Task: estimate the r2SCAN+rVV10 result for orthorhombic La$_{3}$AsS$_{6}$ [No. 36].
Answer: pressure derivative of the band gap -58.7 meV/GPa, calculated derivative of the band gap with respect to ln V 2.70 eV and bulk modulus 46.1 GPa

Q: What does r2SCAN+rVV10 give for orthorhombic RuBr$_{3}$ [No. 59]?
A: The pressure derivative of the band gap is -63.1 meV/GPa, the calculated derivative of the band gap with respect to ln V is 1.03 eV, the calculated a$_{V}$ (lowest direct gap) is 1.02 eV and the bulk modulus is 16.4 GPa.
As measured, RuBr3 (Pmmn) has a bulk modulus of 14 GPa (beta, chain structure with Ru-Ru dimers, 300 K, high-pressure synchrotron powder XRD).

Q: What does r2SCAN give for orthorhombic Cs$_{2}$PO$_{3}$F [No. 62]?
A: The pressure derivative of the band gap is 189 meV/GPa, the calculated derivative of the band gap with respect to ln V is -4.96 eV, the calculated a$_{V}$ (lowest direct gap) is -4.96 eV and the bulk modulus is 26.3 GPa.

Q: What does r2SCAN+U give for MgFe2O2(BO3) [Pbam]?
A: The pressure derivative of the band gap is -4.0 meV/GPa, the calculated derivative of the band gap with respect to ln V is 0.68 eV, the calculated a$_{V}$ (lowest direct gap) is 0.68 eV, the logarithmic derivative of the magnetic moment with respect to volume is 0.08 and the bulk modulus is 171 GPa.